Simulation summary

hybrid DFT (HSE06) predicts that IrPdMg2 (Fm-3m) has a density of states within about 0.2 eV of the Fermi level of 0.282 states/eV per atom and a mean Fermi velocity of 8.882 10⁵ m/s. DFT (PBEsol) gives Ge3Si7 (R3m) (remark: doubtful) a static dielectric constant of 14. mBEEF predicts that YPt3P (P4mm) has a formation energy of -1.1 eV/atom. hybrid DFT (HSE06) predicts that Cu2AlGa3O8 (R-3m) has a volume of 10 Å³/atom. SevenNet-0 (machine-learned potential) gives beta-SrGeP2O8 a formation energy of -2.4 eV/atom. rev-vdW-DF2 predicts that Ba2Ca2IBr7 (Cm) has a mean electron effective mass of 0.39 m_e. DFT (PBEsol) gives CaYAu2Ge2 (P-3m1) (remark: without LO-TO splitting) a highest zone-center phonon frequency of 203 cm-1. DFT (LDA) predicts that VRu2Si (Fm-3m) (remark: not the ground state; without LO-TO splitting) has a highest zone-center phonon frequency of 309 cm-1. DFT (PBEsol) predicts that cubic Cu3N (+1.5% biaxial strain in the (001) plane) has a volume of 14 Å³/atom. When unstrained Cu3N (Pm-3m) is measured, the volume is 13.87 Å³/atom (diffraction). r2SCAN+D3(BJ) predicts that MgAcGeBr (R-3m) (at 1 GPa) has a lattice constant a of 4.530 Å, a lattice constant c of 40.06 Å, a density of 5.652 g/cm³, a mean distance to the nearest neighbour of 2.946 Å, a shortest distance from Mg to its first shell of neighbours of 2.740 Å and a longest distance from Mg to its first shell of neighbours of 2.771 Å. SevenNet-l3i5 (machine-learned potential) predicts that SrRh2P2 (P3_221) has a formation energy of -1.0 eV/atom. PET-OMAD-S (machine-learned potential) gives Cd3Cu (Pmm2) a formation energy of 0.1 eV/atom.